With G₀W₀@r2SCAN, we obtain for O3-lithium cobalt oxide (lattice parameters and atomic positions from r2SCAN+U) a theoretical Eg of 3.0 eV. Calculations on AgTe (space group Pnma) with r²SCAN yield a cell parameter a of 20.059 Å, a b lattice parameter of 8.972 Å and a cell parameter along the c axis of 4.766 Å. In experiments on AgTe (Pnma), a = 20.1, b = 8.882, c = 4.614 Å (diffraction, on the paper's own axes). Calculations on MgFe2O4 (space group Imma) with revPBE+D3 (remark: D3 may have made this false) yield a cell parameter a of 5.881 Å, a b lattice parameter of 5.963 Å and a cell parameter along the c axis of 8.306 Å. Calculations on alpha-alumina (space group R3̄c, no. 167) with r²SCAN (remark: of the electrons alone, at long wavelengths) yield a birefringence of 0.00835. When Al2O3 (R-3c) is measured, the size of the birefringence is 0.008 (corundum, single crystal, visible). Calculations on monoclinic PbAg₇P₃S₁₂ (space group P2₁/c, no. 14) with MS2 yield a cell parameter a of 10.750 Å, a b lattice parameter of 9.776 Å, a cell parameter along the c axis of 21.496 Å and a lattice parameter β of 118.85 °. Calculations on cubic NiTiSb (space group F4̄3m, no. 216) with r2SCANh yield a cell parameter a of 5.911 Å. In the lab, it shows a = 5.872 Å (diffraction). Calculations on orthorhombic potassium thioantimonate with LAK yield a theoretical direct gap Eg^dir of 2.81 eV. With r2SCAN0, we obtain for monoclinic Ga2S3 (space group Cc) an atomic volume of 22 Å³ per atom. As measured, it has a volume of 21.34 Å³/atom (294 K, diffraction).